[DFT-r2SCAN] WZ InP: theoretical band gap = 1.09 eV [expt.: InP (P63mc): band gap 1.42 eV (nanostructure, 300 K, photoluminescence)]
[DFT-HSE06] MoSTe, sheet (remark: doubtful): VBM depth below vacuum = 6.26 eV
[DFT-PBE] empressite (AgTe), -3.6% biaxial strain in the (001) plane: theoretical band gap = 0.32 eV [expt.: unstrained AgTe (orthorhombic, Pnma): band gap 0.73 eV]
[RPBE] ReMo2NbS8, two-dimensional crystal, +1% biaxial strain in its plane: electron affinity χ = 4.42 eV
[LAK] HgZnSSe [P3m1]: atomic volume = 25.4 Å3/atom
[vdW-DF2] HgCdCl2Br2 [P21/m], +1.6% uniaxial strain along [010]: m_e* = 0.34 mₑ
[DFT-PBEsol] AlGa3As4 [P-4m2]: lowest ω_opt(Γ) (< 0 if imaginary) = 64.51 1/cm
[Stillinger-Weber (force field)] Cd3HgSe4 [P-43m]: lowest ω_opt(Γ) (< 0 if imaginary) = 83.31 1/cm
[PBE+U] cubic TiSrO3, +1.6% uniaxial strain along [111] (remark: without LO-TO splitting): maximum zone-center phonon frequency (no LO-TO splitting) = 532 1/cm [expt.: unstrained TiSrO3 (cubic perovskite, Pm-3m): highest zone-centre phonon 546 cm⁻¹ (earlier experimental reports)]
[WC] CdNa3 [Fm-3m]: atomic volume = 28.8 Å3/atom
[PBE+D3(BJ)] Al2InP3 [P3m1]: m_e* = 0.35 mₑ
[DFT-PBEsol] TiHf5N6 [P4/mmm], -1% uniaxial strain along [100]: lattice constant c = 13.41 Å, theoretical density = 12.88 g/cm3, average nearest-neighbor distance = 2.192 Å, minimum distance from Hf to its nearest neighbors = 2.141 Å, longest Hf–neighbour distance in the first coordination sphere = 2.292 Å, average strain perpendicular to the loading direction = 0.290 %
[DFT-r2SCAN] cubic RuBaO3, at 4 GPa: electronic DOS in a window of about ±0.2 eV centered on the Fermi energy = 0.249 states/eV per atom, spin polarisation in the vicinity of the Fermi level = -54.26 %, largest atomic spin magnetic moment = 1.240 Bohr magnetons
[DFT-PBE] Sn2Ag3Au3 [Pm] (remark: doubtful): electronic DOS in a window of about ±0.2 eV centered on the Fermi energy = 0.311 states/eV per atom
[WC] chalcopyrite MgSiAs2: m_h* (harmonic average over directions) = 0.214 mₑ, G_H = 26.45 GPa, aggregate Young's modulus Y (VRH) = 69.40 GPa, elastic modulus C11 = 97.23 GPa, elastic modulus C12 = 44.57 GPa
[DFT-r2SCAN] WNb [Pm-3m]: theoretical band gap = 0.00 eV
[DFT-PBE] SnZnMgO4 [Pmma]: m_e* = 0.24 mₑ
[DFT-PBE] Ti2WMoSi4 [Pm], +1% biaxial strain in the (001) plane: electronic DOS in a window of about ±0.2 eV centered on the Fermi energy = 0.500 states/eV per atom, E_strain = 2.468 meV atom⁻¹, avg. in-plane stress (+ = tension) = 3.082 GPa
[r2SCAN+D3(BJ)] ReMo3S8 [Pmm2], +1.6% biaxial strain in the (010) plane: atomic volume = 18.2 Å3/atom
[SCAN] Co2PdB [Pnma], on the lattice of FeCo2B: electronic DOS in a window of about ±0.4 eV centered on the Fermi energy = 0.618 states/eV per atom, spin polarisation in the vicinity of the Fermi level = -54.06 %, largest atomic spin magnetic moment = 1.405 Bohr magnetons
[DFT-PBEsol] Hg2SSe [P3m1]: theoretical density = 7.803 g/cm3, average nearest-neighbor distance = 2.578 Å, cell parameter a = 4.252 Å, lattice constant c = 6.963 Å, mean distance between the mercury site and the 4 closest atoms = 2.607 Å
[DFT-r2SCAN] LuMgKH6 [P3m1]: formation energy per atom = -0.27 eV per atom
[rSCAN] HfO2 [P42/nmc], -3% biaxial strain in the (001) plane: E_strain = 41.90 meV atom⁻¹, avg. in-plane stress (+ = tension) = -20.94 GPa
[DFT (LDA)] AlCrC [R-3m] (remark: doubtful: it includes the strain energy of another functional's geometry): formation energy per atom = 0.50 eV per atom
[DFT-PBEsol] NbPbO3 [Pm-3m]: lowest ω_opt(Γ) (< 0 if imaginary) = 31.78 1/cm
[DFT-HSE06] ScSbI6, sheet: electron affinity χ = 3.45 eV
[HSE06@PBE] Mo3WS7Te [P3m1], +1% biaxial strain in the (0001) plane: theoretical band gap = 0.81 eV
[DFT (LDA)] PbGePBr [Pmn21], +1% biaxial strain in the (010) plane: E_strain = 1.300 meV atom⁻¹, avg. in-plane stress (+ = tension) = 0.861 GPa
[DFT-r2SCAN] InI [Fm-3m]: theoretical density = 4.729 g/cm3, average nearest-neighbor distance = 3.488 Å, cell parameter a = 6.976 Å, shortest interatomic distance involving In = 3.488 Å [expt.: InI (Cmcm): density 5310 kg/m³, or 5.31 g/cm³]
[SCAN] Li2SbAsO6 [R-3], R-3 order with 0% unlike pairs: atomic volume = 10.3 Å3/atom
[optB86b-vdW] TaScS2 [P-3m1]: theoretical band gap = 0.00 eV
[DFT (LDA)] SnO, sheet (remark: doubtful: it relaxed to a cell whose proportions differ from the given one's by over 8%): electron affinity χ = 3.27 eV